Calculations on Sr4CaO5 (space group I4/m) with rigid-ion Morse (force field) yield an elastic constant C44 of 30.85 GPa, a Poisson's ratio (Hill) of 0.268, a speed of sound (longitudinal, polycrystalline) of 5.446 km s⁻¹, a S-wave velocity of the polycrystalline material of 3.064 km s⁻¹ and a Debye temperature Θ_D from the average sound velocity of 400.2 K. Calculations on CaRh3Ge2 (space group P6/mmm) with DFT (PBEsol) yield a polycrystalline shear modulus in the Voigt-Reuss-Hill approximation of 81.79 GPa, a VRH-averaged elastic modulus E of 208.7 GPa, an elastic constant C11 of 237.0 GPa, an elastic constant C12 of 74.33 GPa, an elastic constant C13 of 123.7 GPa and an elastic constant C33 of 314.7 GPa. Calculations on AlMnCr (space group I4mm) with hybrid DFT (HSE06) yield a density of states within about 0.2 eV of the Fermi energy of 0.362 states/eV per atom and an average Fermi velocity of 4.481 10⁵ m/s. Calculations on FeCo3Zn4 (space group P4/mmm) (-1.5% biaxial strain in the (001) plane) with PBEsol+DMFT yield a largest long-lived d-shell local moment in the paramagnetic state of 2.022 μB and a maximum instantaneous local moment of a d shell of 2.400 μB. Calculations on C12H6Se6 (space group C2/c) (at a pressure of 2 GPa) with PET-OMat-S+D3(BJ) (machine-learned potential) (remark: without LO-TO splitting) yield a highest Γ-point phonon frequency of 3167 cm-1. With PET-OMat-S (machine-learned potential), we obtain for Au3Sr (space group R-3m) (remark: without LO-TO splitting) a highest Γ-point phonon frequency of 128 cm-1. Calculations on AuMgBa6 (space group I4/mmm) with DFT (PBEsol) yield a density of states within about 0.2 eV of the Fermi energy of 1.226 states/eV per atom. Calculations on LaBaO2Br (space group I4mm) with PBEsol+D3 yield a calculated band-gap energy of 3.10 eV. With DFT (r2SCAN), we obtain for an atomically thin sheet of BiSb3SeTe5 (uniaxial strain of +4% in the sheet plane, transverse to the shortest primitive vector) a hole effective mass (harmonic mean over directions) of 0.387 m₀, a strain energy of 7.345 meV/atom and a σ_2D (uniaxial, tensile positive) of 1.649 N/m. As measured, unstrained SnTe (NaCl type, Fm-3m) has a band gap of 0.18 eV (at L). With HSE12, we obtain for rock-salt SnTe (-0.8% [001] uniaxial strain) a calculated band-gap energy of 0.27 eV. With rMS-RPBEl, we obtain for K2NiF4-type Ca2SiO4 (at a pressure of 16 GPa) an electron effective mass of 0.60 m₀. With OFR2, we obtain for AlGaTi4N2 (space group P-6m2) a volume of 12.8 Å³ per atom. With MACE-MPA-0+D3(BJ) (machine-learned potential), we obtain for HBr phase III (space group Cmc21) (biaxially strained by +2.4% in the (001) plane, cell otherwise fixed) (remark: doubtful: it relaxed to a cell whose proportions differ from the given one's by over 8%) a strain energy of 1.161 meV/atom and an average of the two in-plane principal stresses (tension taken as positive) of 0.309 GPa. Calculations on Ba6Zn2AgIn3 (space group Immm) with PET-OMat-S (machine-learned potential) yield a volume of 37.1 Å³ per atom. Calculations on Nb5Se4 (space group I4/m) with rev-vdW-DF2 yield a density of states within about 0.2 eV of the Fermi energy of 0.569 states/eV per atom. With HSE06@PBE, we obtain for ZrAl2BaO6 (space group P4/mmm) (at a pressure of 5 GPa) a calculated band-gap energy of 3.60 eV. With DFT (r2SCAN), we obtain for Bi2VAlO6 (space group P4/mmm) a volume of 11.2 Å³ per atom. Calculations on Ni2Pt2Co3Mn (space group P-4m2) (at a pressure of 16 GPa) with SevenNet-0 (machine-learned potential) yield a volume of 11.4 Å³ per atom. With MACE-MPA-0 (machine-learned potential), we obtain for HfMg2GeO6 (space group R3) (R3 atomic arrangement with 23% mixed pairs) an enthalpy of formation of -2.71 eV atom⁻¹. With DFT (r2SCAN), we obtain for Cu4MnS5 (space group I-4) ((001) in-plane biaxial strain of -1%) (remark: doubtful: the smearing may have much effect on the result) a net magnetic moment μ of 0.11 μB/atom. With DFT (PBEsol), we obtain for hexagonal NiSrO3 a volume of 11.7 Å³ per atom. Calculations on Al2Ir2FeMnTi2 (space group P-4m2) (in the Hf2MnFeIr2Al2 lattice) with r²SCAN+rVV10 yield a net magnetic moment μ of 0.60 μB/atom. Calculations on Al6In2As7P (space group P3m1) with SCAN+rVV10 yield a volume of 23.7 Å³ per atom. Calculations on Co2Pt2Ni3Al7 (space group P4/mmm) with MACE-MPA-0 (machine-learned potential) yield a volume of 12.6 Å³ per atom. With DFT (PBEsol), we obtain for Al3Nb5C (space group P63/mcm) a volume of 15.4 Å³ per atom. With DFT (r2SCAN), we obtain for TiTaNbMo6 (space group P312) a lattice parameter a of 7.737 Å, a c of 2.806 Å, a density ρ of 10.24 g/cm3, a mean NN distance of 2.724 Å, a minimum first-shell coordination distance d_min of Mo of 2.709 Å and a maximum first-shell bond length around molybdenum of 2.806 Å. Experimentally, In2O3 (Ia-3) has a band gap of 2.6 eV (298 K, indirect). With DFT (LDA), we obtain for In2O3 (space group C2/m) a calculated band-gap energy of 0.72 eV. Calculations on CuNi4Al5 (space group P3m1) (at 2 GPa) with DFT (PBEsol) yield a density of states within about 0.2 eV of the Fermi energy of 0.512 states/eV per atom. With TASK, we obtain for Na3BrI2 (space group Imm2) (in the Ag3BrI2 lattice) a hole effective mass (harmonic mean over directions) of 1.682 m₀. Experiment gives Ag (Fm-3m) at ambient pressure a volume of 17.06 Å³/atom (diffraction). With rSCAN, we obtain for bcc Ag (at a pressure of 7.5 GPa) a volume of 16.4 Å³ per atom. Calculations on Au4NbCa3 (space group P4/mmm) with PET-MAD-S 1.6 (machine-learned potential) yield a B_0 of 69 GPa. With PET-OMat-S (machine-learned potential), we obtain for In2Pt5Sc (space group I4/mmm) an elastic constant C44 of 73.73 GPa, a Poisson's ratio (Hill) of 0.334, a speed of sound (longitudinal, polycrystalline) of 4.072 km s⁻¹, a S-wave velocity of the polycrystalline material of 2.035 km s⁻¹ and a Debye temperature Θ_D from the average sound velocity of 264.0 K.